Computed values

Boltzmann equation in the hybrid HSE06, with Al's mass set to 67.2 run on CuZn₂AlTe₄ (I4̄2m), temperature: 300, mass of: Al, mass: 67.2 finished: average lattice thermal conductivity at room temperature from the Boltzmann transport equation (HSE06, mass of one element changed) = 10.43 W m-1 K-1, maximum directional κ_lat at room temperature from the phonon BTE with HSE06 force constants and an artificial mass for one element = 10.70 W m-1 K-1, phonon thermal conductivity κph in the lowest-κ direction at room temperature, from the Boltzmann equation with the HSE06 hybrid functional and a modified mass for one element = 10.30 W m-1 K-1, κph along the most conductive direction divided by κph along the least conductive at room temperature (Peierls–Boltzmann equation, HSE06, one element's mass artificially changed) = 1.04, average κL without isotope scattering at room temperature (HSE06 BTE, one element's mass modified) = 10.65 W m-1 K-1, phonon ⟨Γ/ω⟩ at room temperature (HSE06, BTE, modified mass for one element) = 1.08 %
HSE06 run on defect chalcopyrite zinc gallium telluride finished: κph(300 K) along a from HSE06 Boltzmann transport calculations = 4.88 W m-1 K-1, HSE06 phonon thermal conductivity in the b direction at room temperature from Boltzmann transport theory = 4.88 W m-1 K-1, lattice thermal conductivity along the c axis at room temperature (BTE, HSE06) = 5.97 W m-1 K-1, mean free path above which phonons carry half of the heat at room temperature (Boltzmann transport, HSE06) = 95.1 nm, mean phonon thermal conductivity κph at room temperature for isotopically pure material (Boltzmann transport, HSE06) = 5.36 W m-1 K-1, τ_4ph⁻¹/τ_tot⁻¹ for heat-carrying phonons at room temperature (HSE06, Boltzmann equation) = 8.9 %
perturbation theory (r²SCAN) run on Nb₂Pd₃Se₈ (Pbam) finished: ε∞ used in AMSET = 13.3
r²SCAN+rVV10 run on Sr3Ag2 (R-3) finished: Drude plasma frequency for E ∥ a = 2.22 eV, plasma frequency along the b axis = 2.22 eV, ωp (E ∥ c) = 2.82 eV, largest plasma energy ħω_p along any direction = 2.82 eV
r2SCAN run on ZrCuSn (Pnma) finished: elastic shear modulus = 57 GPa, Young's modulus = 149 GPa
r²SCAN+DMFT at 600 K with a fixed double counting, paramagnetic, with an assumed rate for phonons run on Mn4Co3 (I4/mmm), double counting: fixed, bands: r2scan, kelvin: 600 finished: DMFT-calculated specific electrical resistance at 600 K = 114.8 μΩ·cm, DMFT thermopower in the paramagnetic state at 600 K = 6 μV/K
r2SCAN run on Nb3Fe20B6 (Fm-3m) finished: maximum atomic magnetic moment μ_max = 2.47 μ_B, saturation magnetic polarisation Js = 1.60 T, abs((N_↑ − N_↓)/(N_↑ + N_↓)) at EF = 55 %, energy of the lowest non-ferromagnetic order relative to the ferromagnetic state = 152 meV per magnetic atom
HSE06 run on ordered GaAs₀.₇₅P₀.₂₅ (P4̄3m) finished: calculated energy gap = 1.67 eV; vs measured: GaAs0.75P0.25 (alloy, F-43m): band gap 1.72 eV (film, photoluminescence)